Computed values

| compound | space group | system | experiment | functional | remark | result |
|---|---|---|---|---|---|---|
| rutile SnO2 | P4_2/mnm, no. 136 | - | formation enthalpy -579 kJ/mol (298 K) | LAK | doubtful: it includes the strain energy of another functional's geometry | formation energy from the elements -2.00 eV atom⁻¹ |
| NiPd3Co2Fe2 | P2/m, no. 10 | - | - | r2SCAN | - | calculated bandgap 0.00 eV |
| TaPbO3 | Pm-3m, no. 221 | - | - | MACE-MPA-0 (machine-learned potential) | - | formation energy from the elements -2.21 eV atom⁻¹ |
| GaIn3P4 | P-43m, no. 215 | -1.2% (111) biaxial strain | - | PBE | - | volume per atom 24.5 Å^3/atom |
| YScO3 | P3m1, no. 156 | - | - | LDA | doubtful: the cell is unstable against strain in DFT | elastic stiffness constant C11 286.8 GPa; elastic stiffness constant C12 180.3 GPa; elastic stiffness constant C13 118.5 GPa; elastic stiffness constant C33 202.5 GPa; elastic stiffness constant C44 96.52 GPa |
| CdZnTe2 | P3m1, no. 156 | under uniaxial strain of -2.25% in the [11-20] direction | - | bond-order (force field) | - | volume per atom 30.4 Å^3/atom |
| clinoenstatite (MgSiO3) | P21/c | +3.38% shear strain between [010] and [001] | - | PET-OMAD-S (machine-learned potential) | - | energy relative to the unstrained structure 2.779 meV/atom; shearing stress (τ) 2.546 GPa |
| W2MoC3 | P-6m2 | - | - | r2SCAN | - | N(E) within ~0.2 eV of EF 0.164 states/eV per atom |
| TaZrHfN3 | P3m1, no. 156 | - | - | PET-OMat-S (machine-learned potential) | - | lowest optical phonon frequency at Γ (imaginary shown as negative) 99.11 cm^-1 |
| SnTe5 | - | sheet | - | PBEsol | - | formation energy from the elements 0.13 eV atom⁻¹ |
| NiCoRu2Si8 | R-3m, no. 166 | - | - | SevenNet-0 (machine-learned potential) | - | formation energy from the elements -0.41 eV atom⁻¹ |
| cubic perovskite SnCsCl3 | - | - | volume 33.35 Å³/atom (diffraction) | PBEsol | - | volume per atom 33.7 Å^3/atom |
| Mo4S4SeTe3 | Cm, no. 8 | (100)-plane biaxial strain: +1.6%, cell clamped out of plane | - | SevenNet-l3i5+D3(BJ) (machine-learned potential) | - | energy relative to the unstrained structure 5.894 meV/atom; average in-plane stress (σxx + σyy)/2 (tensile > 0) 2.870 GPa |
| SnSeTe | P3m1 | on the lattice of PtSeTe | - | rev-vdW-DF2 | - | N(E) within ~0.2 eV of EF 0.398 states/eV per atom; average vF 9.560 10⁵ m/s |
| CdCl2 | R-3m | - | band gap 6.4 eV (single crystal, near-normal-incidence reflectance) | r²SCAN+D3(BJ) | - | calculated bandgap 4.11 eV |
| TiSiN2O | Cc, no. 9 | -1.2% (001) biaxial strain | - | HSE06+D3(BJ) | - | calculated bandgap 3.90 eV |